DFT results

GGA-PBEsol run on TiV3Mn4B4 (Amm2) finished: mean distance from Ti to its 15 nearest neighbours = 2.560 Å
HSE run on ordered Ga0.5Al0.5P0.5Sb0.5 (No. 156), (11-20) face, 4.1 Å thick layer finished: ionization potential = 5.89 eV
HSE run on La3FeO6 (No. 146), N on the O site (next to 1 Fe), 16.7% N-doped finished: computed widest gap near the Fermi level = 2.388 eV, computed gap between filled and empty levels = 2.388 eV, net spin moment of the cell = 4 μB, largest spin moment on one atom = 3.421 μB
SCAN run on rocksalt hafnium mononitride (No. 225) finished: density of states within about 0.4 eV of the Fermi level = 0.294 states/eV per atom
r²SCAN run on HfZr3Ni7Ge6 (No. 166) (remark: doubtful: it includes the strain energy of another functional's geometry) finished: energy of formation = -0.62 eV per atom
DFT-LDA run on PbCdTe2 (No. 31), (1 0 0) face, 9.1 Å thick layer finished: ionization potential = 5.23 eV
GGA-PBEsol run on silver indium ditelluride (No. 122), (1 1 0) face, 4.6 Å thick layer finished: ionization potential = 5.47 eV
revPBE run on gallium(III) antimonide, (1 1 0) face, 11.0 Å thick layer finished: computed band gap = 0.51 eV [observed: bulk GaSb (F-43m): band gap = 0.8 eV (80 K, optical absorption edge)]
optB88-vdW run on HfSTe (P3m1) finished: density of states within about 0.4 eV of the Fermi level = 0.198 states/eV per atom
GGA-PBE run on Fe2SeTe (P-6m2), (11-20) surface, 8.0 Å film finished: density of states within about 0.2 eV of the Fermi level = 1.335 states/eV per atom, spin polarisation near the Fermi level = -45.78 %, largest spin moment on one atom = 3.085 μB
PET-OMAD-S (machine-learned potential) run on Hf3TiN4 (Pm-3m), neutral Hf-on-Ti antisite, 32-atom cell, from the pure elements finished: defect formation energy = -0.04 eV
GGA-PBE run on 3C-SiC (F-43m) finished: volume = 10.5 Å³ per atom [observed: volume = 10.35 Å³/atom (diffraction)]